When Bi$_{2}$PoSe$_{2}$ in R3m, no. 160 is calculated with r2SCAN+rVV10, the m$_{e}$* (DOS) is 0.17 m_0, the 300 K effective density of conduction-band states N$_{C}$ is 1.7e+18 per cm³, the energy separation to the next conduction band is 0.87 eV, the hole effective mass m$_{p}$* is 0.31 m_0, the density-of-states mass m$_{d}$* for holes is 0.37 m_0 and the VB effective density of states at room temperature is 5.7e+18 per cm³.
We ran r2SCAN + spin-orbit coupling on Ra$_{2}$SbCl in R$\bar{3}$m, no. 166 and found that its spin-splitting energy ΔE (VB) is 0.00 meV, its k-linear spin-splitting coefficient of the valence band is 0.00 eV Å, its SOC-induced conduction-band spin splitting is 0.00 meV and its CB spin-splitting coefficient α is 0.00 eV Å.
When Ca$_{2}$PdAu$_{3}$Zn$_{4}$ in P$\bar{4}$m2, no. 115 is calculated with r2SCAN, the plasma frequency ω$_{p}$ is 4.76 eV, the RMS Fermi velocity is 6.54 ×10⁵ m/s, the product of electrical resistivity ρ and carrier mean free path λ is 15.5 ×10⁻¹⁶ Ω m², the minimum unscreened plasma frequency is 4.47 eV, the largest principal plasma frequency is 4.90 eV and the product of resistivity and electron mean free path along the most favourable axis is 14.0 ×10⁻¹⁶ Ω m².
When BiCuMgS$_{3}$ in P2$_{1}$/m, no. 11 is calculated with r2SCAN shifted to the HSE06 gap + spin-orbit coupling, the n$_{∞}$ is 3.59, the ion-clamped dielectric constant is 12.9, the n(589 nm) is 4.10, the static electronic birefringence is 0.727, the birefringence (λ = 589 nm) is 1.610 and the direct absorption onset at α = 1 μm⁻¹ is 0.71 eV.
When BaRh$_{2}$Ge$_{4}$S$_{6}$ in Pbca, no. 61 is calculated with r2SCAN, the Ba-site V$_{zz}$ is -3.37 ×10²¹ V/m², the EFG asymmetry parameter η at the Ba site is 0.36, the size of the Ba NMR quadrupolar coupling C$_{Q}$ is 19.2 MHz, the highest pure quadrupole resonance frequency of barium is 9.83 MHz, the Rh-site V$_{zz}$ is 2.75 ×10²¹ V/m² and the EFG asymmetry parameter η at the Rh site is 0.89.
When La$_{2}$IrZn$_{7}$ in P$\bar{4}$m2, no. 115 is calculated with r2SCAN, the maximum ρλ over the transport axes is 33.1 ×10⁻¹⁶ Ω m².
We ran r2SCAN+U+rVV10 on Cu$_{2}$TiF$_{8}$ in C2/m, no. 12 and found that its Cu-site V$_{zz}$ is -20.3 ×10²¹ V/m², its EFG asymmetry parameter η at the Cu site is 1, its size of the Cu NMR quadrupolar coupling C$_{Q}$ is 108 MHz, its highest pure quadrupole resonance frequency of copper is 62.4 MHz, its Ti-site V$_{zz}$ is -2.97 ×10²¹ V/m² and its EFG asymmetry parameter η at the Ti site is 0.18.
When V5Ru6Rh in Immm is calculated with r2SCAN, the 44 component of the elastic stiffness tensor in Voigt notation is 108 GPa, the 55 component of the elastic stiffness tensor in Voigt notation is 139 GPa and the 66 component of the elastic stiffness tensor in Voigt notation is 116 GPa.
We ran r2SCAN on Y$_{3}$Cu in Pnma, no. 62 and found that its partial DOS of Y 4d states at E$_{F}$ per eV and Y atom is 1.06 and its partial DOS of Cu 3d states at E$_{F}$ per eV and Cu atom is 0.078.
We ran r2SCAN on CoIrAs6 in C2/m and found that its arsenic 4p occupation number per atom is 3.3 and its E$_{F}$-referenced center of mass of the occupied As 4p partial DOS is -4.23 eV.
We ran r2SCAN on Ta$_{2}$NiSi in Amm2, no. 38 and found that its formation energy is -0.5 eV/atom.
We ran r2SCAN on NaZnPO4 in I-4 and found that its E(VB) − E(VB−1) is 0.07 eV.
We ran r2SCAN on Sr$_{2}$IrAuN in P4/mmm, no. 123 and found that its DOS at the Fermi level is 0.36 per eV per atom.
We ran r2SCAN+rVV10 on BaGd$_{2}$Te$_{4}$ in Pnma, no. 62 and found that its volume per atom is 36 Å^3/atom. Experiment gives BaGd2Te4 (Pnma) a volume of 35.64 Å³/atom (diffraction).
When Y2ScAl in Imm2 is calculated with r2SCAN, the shear modulus μ is 38.3 GPa, the Young's modulus E is 93.2 GPa, the ν is 0.22, the calculated density is 3.94 g/cm³, the inverse volume compressibility is 54.7 GPa and the A^U is 0.80.
When B2 C1 Nd1 Rh2 in I4/mmm is calculated with r2SCAN, the average Bader charge of Nd is 1.78 e, the average Bader charge of Rh is -0.47 e, the average Bader charge of B is 0.75 e and the average Bader charge of C is -2.35 e.